compound  symmetry  system  functional  remark  result  experiment
trigonal CdGe5Mo2O12  P312, no. 149  -  r2SCAN+U  -  average volume per atom 13.7 A^3/atom  -
monoclinic Y2Ni2O5  P2/m, no. 10  -  r2SCAN+U  -  maximum local moment m_max 1.71 Bohr magnetons; saturation magnetisation μ_0M_s 0.00 T; lowest energy among non-FM spin configurations, referenced to FM -42 meV per magnetic atom  -
rhombohedral AlZrMoS5  R3m, no. 160  -  r2SCAN+rVV10  -  average volume per atom 19.6 A^3/atom  -
tetragonal AlTaSiO6  I41md, no. 109  -  HSE06  -  average volume per atom 9.4 A^3/atom  -
VPO5  P21/m  start: r²SCAN  GW (G0W0 from r2SCAN)  -  theoretical energy gap 3.00 eV  -
MnFeSnSe3  P4/nmm  -  r2SCAN+rVV10  -  formation energy from the elements -0.42 eV per atom  -
triclinic AuSbO  P-1, no. 2  -  r2SCAN+rVV10  -  mass density 9.70 g/cm³; signed distance to the hull of all other phases (positive above) 96 meV per atom; cohesive energy 3.87 eV per atom; D(E_F) 0.13 per eV per atom  -
NaPdZn  P2/m  -  PET-MAD, harmonic, on a structure that the potential relaxed and DFT didn't  -  wavenumber of the lowest-lying q = 0 optical phonon computed with an ML potential (negative for an unstable mode) 5 cm^-1; maximum phonon frequency at Γ from a machine-learned interatomic potential (no NAC) 223 cm^-1; MLIP-predicted frequency of the softest cell-doubling mode (negative for an unstable mode) 1 cm^-1; MLIP minimum phonon frequency ω_min (negative if imaginary, otherwise 0) 0 cm^-1; maximum phonon frequency (machine-learning potential) 223 cm^-1; average phonon frequency from a machine-learning interatomic potential 124 cm^-1  -
orthorhombic MnAl2O5  Cmcm, no. 63  -  a learned potential, at 300 K with vibrations, on a structure that the potential relaxed and DFT didn't  -  MLIP atomic volume at room temperature with phonon contributions 9.80 A^3/atom  -
rhombohedral NaMgAlIrO6  R3, no. 146  -  r2SCAN+rVV10  the magnetic order is undecided  maximum local moment m_max 1.04 Bohr magnetons; saturation magnetisation μ_0M_s 0.00 T  -
monoclinic CoGaSb2  Pm, no. 6  -  r2SCAN+rVV10  -  average volume per atom 22.7 A^3/atom  -
zavaritskite (BiOF)  P4/nmm, no. 129  (101) surface  r2SCAN  -  surface energy per unit area 0.45 J m-2  -
triclinic TiPt3Sb5  P1, no. 1  -  r2SCAN+rVV10  -  formation energy from the elements -0.56 eV per atom  -
cubic Fe3Al  Pm-3n, no. 223  -  r2SCAN  -  average volume per atom 12.3 A^3/atom  -
triclinic Sc7Zr2S11  P-1, no. 2  -  r2SCAN+rVV10  -  average volume per atom 18.9 A^3/atom  -
2H alpha-In2Se3  P63mc, no. 186  -  r2SCAN+rVV10  -  bulk elastic modulus 35 GPa  In2Se3 (beta' (monoclinic, layered), C2/m): bulk modulus = 41.7 GPa (powder, synchrotron XRD in diamond anvil cell)
(331)-oriented cubic CaCl2 surface  Fm-3m, no. 225  -  r2SCAN  -  surface energy per unit area 0.25 J m-2  -
cubic Mg3NF3  Pm-3m, no. 221  -  r2SCAN  -  magnetic moment 0.00 μB per atom  -
(101)-oriented tetragonal Na2Mg3Pb2 surface  P42/mcm, no. 132  -  r2SCAN  -  surface energy per unit area 0.46 J m-2  -
trigonal Ga2SbAs3  P3m1, no. 156  -  r2SCAN+rVV10  -  mass density 5.69 g/cm³; signed distance to the hull of all other phases (positive above) 12 meV per atom; cohesive energy 3.29 eV per atom; D(E_F) 0.07 per eV per atom  -
trigonal GaTi2SiN5  P-3m1, no. 164  -  r2SCAN  -  mass density 3.81 g/cm³; signed distance to the hull of all other phases (positive above) 91 meV per atom; cohesive energy 5.81 eV per atom; D(E_F) 0.18 per eV per atom  -
MnFe6In4TiO18  P21212  -  r2SCAN+U  -  bulk elastic modulus 186 GPa  -
TiMoAl6  P4/mmm  (110) surface  r2SCAN  -  surface energy per unit area 1.81 J m-2  -
MgFeAg2  P4/mmm  -  r2SCAN  the magnetic order is undecided  magnetic moment 0.67 μB per atom  -